Computed values

formula; symmetry; case; measured; functional; average volume per atom [Å^3/atom]
TiNbN2; No. 164; -; -; r2SCAN; 10.1
PtS; No. 131; -; volume = 18.36 Å³/atom (diffraction); AM05; 18.4
δ′-LiAl3; Pm-3m; -; -; r2SCAN; 16.0
C; Fd-3m; -; volume = 5.67 Å³/atom (283 K, diffraction); PET-OMat-S (machine-learned potential); 5.7
TiCd; No. 129; -; volume = 18.88 Å³/atom (diffraction); r2SCAN; 18.7
LaB6; No. 221; -; volume = 10.26 Å³/atom (diffraction); r2SCAN; 10.2
MgO; -; (111) in-plane biaxial strain of -2.4%; unstrained MgO (Fm-3m): volume = 9.35 Å³/atom (300 K, diffraction); PBEsol; 9.0
beta1-Ni3Si; -; -; -; r2SCAN; 10.4
Ir; -; (001) in-plane biaxial strain of +1.5%; unstrained Ir (Fm-3m): volume = 14.15 Å³/atom (diffraction); PBEsol; 14.3
MoRuSi; No. 216; -; -; PET-OMAD-S (machine-learned potential); 15.8
AuCd; No. 194; -; AuCd (Pm-3m): volume = 18.30 Å³/atom (diffraction); PBEsol; 21.6
rhombohedral Bi; -; at 1 GPa; Bi (R-3m) at ambient pressure: volume = 35.38 Å³/atom (diffraction); PBEsol; 33.6